DFT results

Zr₈FeRh₃ [#21] was studied in r2SCAN, where its modulus of rigidity (G) equals 13 GPa and its E equals 37 GPa.
The (001) surface plane of ScFe₂Si₂ [#139] was studied in r2SCAN, where its surface energy per unit area equals 2.00 J m⁻².
In experiments on CoCr2O4 (Fd-3m), the band gap is 2.5 eV (single crystal, 10 K, optical conductivity onset from reflectivity). Within r2SCAN, spinel CoCr2O4 [Fd-3m] is found to have a calculated minimum direct band gap of 1.68 eV.
NdFe₂Al [#51] was studied in r2SCAN, where its theoretical density equals 6.39 g/cm^3, its energy relative to competing phases equals 45 meV atom⁻¹ and its electronic DOS g(EF) equals 0.51 per eV per atom.
The (100) surface plane of SrCaSn [#62] was studied in r2SCAN, where its E_vac − E_VBM equals 2.38 eV.
In₂TeS₄ [#87] was studied in r2SCAN+rVV10 (remark: the crystal is unstable), where its −ΔE_rxn for O₂ uptake equals 4.07 eV per molecule.
Within r2SCAN+rVV10, Sr₃As₄ [#43] is found to have a bulk modulus of 43 GPa.
triarsenic acid [#2] was studied in r2SCAN+rVV10, where its modulus of rigidity (G) equals 22 GPa and its E equals 53 GPa.
Within r2SCAN+rVV10, Mg3SbN [Pm-3m] is found to have a bulk modulus of 88 GPa.
Rh2CrSn [I4/mmm] was studied in r2SCAN, where its magnetization M equals 0.00 μB per atom.
CaMn₃V₄O₁₂ [#204] was studied in r2SCAN, where its calculated band-gap energy equals 0.00 eV.
Within r2SCAN, ScCu₃Ga₂ [#194] is found to have a bulk modulus of 118 GPa.
Within r2SCAN, Ti₂NbB₄ [#71] is found to have a modulus of rigidity (G) of 225 GPa and an E of 519 GPa.
Within r2SCAN, CaMgF₄ [#15] is found to have a theoretical density of 3.18 g/cm^3, an energy relative to competing phases of 36 meV atom⁻¹ and a cohesive energy of 5.22 eV/atom.
Gd₃InO₆ [#148] was studied in r2SCAN, where its bulk modulus equals 147 GPa.
Within r2SCAN, the (110) surface of LiZnP [F-43m] is found to have a surface energy per unit area of 0.39 J m⁻².
Sr3(BO3)2 [R-3c] was studied in G0W0@r2SCAN (with r2SCAN's spin-orbit coupling added), where its smallest direct bandgap in single-shot GW (G₀W₀) with spin–orbit effects equals 7.41 eV and its calculated direct QP gap minus fundamental QP gap (G_0W_0, SOC included) equals 0.02 eV.
Within HSE06, Mg₃ZnS₄ [#215] is found to have a calculated band-gap energy of 4.10 eV.
KNb4O5F [P4/mmm] was studied in r2SCAN, where its bulk modulus equals 161 GPa.
The (105) surface of La2Co2O3S2 [I4/mmm] was studied in r2SCAN, where its surface energy per unit area equals 0.79 J m⁻².
Within r2SCAN+rVV10, MgCoNi [#38] is found to have a maximum on-site magnetic moment of 1.85 Bohr magnetons, a magnetization of 0.60 T, an absolute spin polarisation at the Fermi level of 41 % and an energy by which FM order is favored over the best competing order of 20 meV per magnetic atom.
Within PBEsol, CrMnB3 [Cmcm] is found to have a theoretical density of 6.10 g/cm^3, an energy relative to competing phases of 15 meV atom⁻¹ and an electronic DOS g(EF) of 0.42 per eV per atom.
Sr2AuSb [Fm-3m] was studied in r2SCAN, where its magnetization M equals 0.00 μB per atom.
Within HSE06, alpha-aluminium oxyhydroxide is found to have a calculated minimum direct band gap of 7.74 eV.
Within r2SCAN, the (113) surface plane of Zn₃MnS₄ [#115] is found to have a surface energy per unit area of 0.67 J m⁻².
Within r2SCAN, the (0001) surface plane of Ba₃P₆O₆N₈ [#147] is found to have a surface energy per unit area of 0.89 J m⁻².
In experiments on Ni (Fm-3m), the band gap is 0 eV (a metal, no gap). nickel was studied in r2SCAN, where its calculated band-gap energy equals 0.00 eV.
Within HSE06, Rb3YF6 [I4/mmm] is found to have a calculated band-gap energy of 7.00 eV.
Within r2SCAN, Nb₂MnFe₃ [#194] is found to have a magnetization M of 0.35 μB per atom.
Mg₃Ni [#136] was studied in revTPSS, where its theoretical density equals 2.81 g/cm^3 and its electronic DOS g(EF) equals 0.59 per eV per atom.
SrSi₆N₈ [#44] was studied in AFQMC on cohesion (with the RPA's size correction), where its atomisation energy per atom calculated with AFQMC equals 5.90 eV/atom and its correlation share of E_coh equals 36.8 %.
Within r2SCAN, Sr₂NiIrO₆ [#87] is found to have a maximum on-site magnetic moment of 1.70 Bohr magnetons, a magnetization of 0.00 T and an energy by which FM order is favored over the best competing order of -9 meV per magnetic atom.